First-principles data

When PbZnTe2 (space group P-6m2) is calculated with rev-vdW-DF2 (remark: doubtful), the unit-cell parameter c is 18.71 angstrom.

When ordered Cs0.5Na0.5HO (space group Pm) is calculated with DFT (PBEsol) (remark: doubtful), the unit-cell parameter c is 5.999 angstrom and the lattice parameter β (conventional cell) is 108.2 degrees.

When Rb3NbO8 (space group I-42m) (-1% biaxial strain in the (100) plane) is calculated with r2SCAN meta-GGA, the unit-cell parameter c is 7.891 angstrom, the ρ is 4.004 g/cm³, the average nearest-neighbor distance is 1.863 angstrom, the shortest center-to-vertex distance in the O coordination polyhedron is 1.496 angstrom and the maximum distance from O to its first-shell neighbors is 1.496 angstrom. As measured, unstrained Rb3NbO8 (I-42m) has a = 7.061, c = 8.063 Å (single crystal, single-crystal X-ray diffraction).

We ran DFT (PBEsol) on NiCu5Al2 (space group R-3m) (-2% (11-20) biaxial strain) and found that its unit-cell parameter c is 19.52 angstrom, its ρ is 7.755 g/cm³, its average nearest-neighbor distance is 2.420 angstrom, its shortest center-to-vertex distance in the Ni coordination polyhedron is 2.439 angstrom, its maximum distance from Ni to its first-shell neighbors is 2.495 angstrom and its out-of-plane strain ε⊥ for the (11-20) orientation is 1.396 %.